| Crystal | Space group | Case | Functional | Cell volume per atom [Å^3/atom] | experiment |
|---|---|---|---|---|---|
| tin monoxide (SnO) | Cmce | relaxed from Cmce form 1 | r2SCAN+D3(BJ) | 17.8 | SnO (P4/nmm): volume = 17.46 Å³/atom (diffraction) |
| ordered Ge0.625Si0.375 | P3m1 | under 1.5 GPa | Tersoff (force field) | 21.2 | - |